Compound & Symmetry & System & Method & Result & expt. \\
\hline
EuPRh & P2$_{1}$3 & - & PBE+U & unit-cell edge length a 6.320 Å & - \\
HfTiSi4 & F222 & at 7.5 GPa & DFT-PBE & unit-cell edge length a 4.861 Å; b-axis length 8.300 Å; c lattice constant 8.674 Å; D$_{calc}$ 6.428 g/cm^3; average distance from each atom to its closest neighbor 2.565 Å; minimum distance from Ti to its nearest neighbors 2.595 Å & - \\
As$_{3}$Ni$_{5}$Si & C2/c & - & DFT-PBE & unit-cell edge length a 12.73 Å; b-axis length 6.350 Å; c lattice constant 6.466 Å; β (conventional cell) 109.2 deg & - \\
Co$_{3}$NiSi$_{8}$ & R-3m & - & DFT-PBEsol & unit-cell edge length a 3.762 Å; c lattice constant 36.93 Å; D$_{calc}$ 5.065 g/cm^3; average distance from each atom to its closest neighbor 2.283 Å & - \\
ordered In$_{0.5}$Ga$_{0.25}$Al$_{0.25}$Sb & P-4m2 & - & DFT-r2SCAN & unit-cell edge length a 4.492 Å; c lattice constant 12.72 Å; D$_{calc}$ 5.261 g/cm^3; average distance from each atom to its closest neighbor 2.722 Å & - \\
SiSn & P63mc & at 2 GPa & DFT-PBEsol & unit-cell edge length a 4.195 Å; c lattice constant 20.58 Å; D$_{calc}$ 4.663 g/cm^3; average distance from each atom to its closest neighbor 2.567 Å; minimum distance from Si to its nearest neighbors 2.566 Å; largest Si–ligand distance in the first coordination shell 2.584 Å & - \\
Ba2ZnOsO6 & Fm-3m & - & DFT-PBE & unit-cell edge length a 8.172 Å; D$_{calc}$ 7.623 g/cm^3; average distance from each atom to its closest neighbor 2.153 Å & a = 8.098 Å (powder, 295 K, X-ray diffraction) \\
ordered HfSn$_{0.5}$Ge$_{0.5}$O$_{4}$ & Immm & at 10 GPa & DFT-PBEsol & unit-cell edge length a 6.191 Å; b-axis length 6.556 Å; c lattice constant 6.602 Å; D$_{calc}$ 8.382 g/cm^3; average distance from each atom to its closest neighbor 1.944 Å; minimum distance from Sn to its nearest neighbors 1.978 Å & - \\
Bi$_{2}$MgO$_{6}$Ti & R-3 & +1% (0001) biaxial strain & DFT-PBEsol & unit-cell edge length a 5.690 Å; c lattice constant 13.26 Å; D$_{calc}$ 7.857 g/cm^3; average distance from each atom to its closest neighbor 2.065 Å; minimum distance from Bi to its nearest neighbors 2.389 Å; largest Bi–ligand distance in the first coordination shell 2.416 Å & - \\
CoPdSi2 & P21 & -0.5% biaxial strain in the (001) plane & DFT-PBE & unit-cell edge length a 4.617 Å; b-axis length 4.640 Å; c lattice constant 4.685 Å; D$_{calc}$ 7.333 g/cm^3; average distance from each atom to its closest neighbor 2.399 Å; minimum distance from Pd to its nearest neighbors 2.457 Å & - \\
ordered Ta$_{0.4}$Nb$_{0.6}$As & C2/m & - & DFT-r2SCAN & unit-cell edge length a 12.61 Å; b-axis length 3.428 Å; c lattice constant 9.404 Å; D$_{calc}$ 8.958 g/cm^3; average distance from each atom to its closest neighbor 2.596 Å; β (conventional cell) 112.2 deg & - \\
CaO$_{2}$RuSe & P4/mmm & - & DFT-PBE & unit-cell edge length a 3.914 Å; c lattice constant 5.311 Å; D$_{calc}$ 5.146 g/cm^3; average distance from each atom to its closest neighbor 2.259 Å; minimum distance from Se to its nearest neighbors 2.655 Å; largest Se–ligand distance in the first coordination shell 2.767 Å & - \\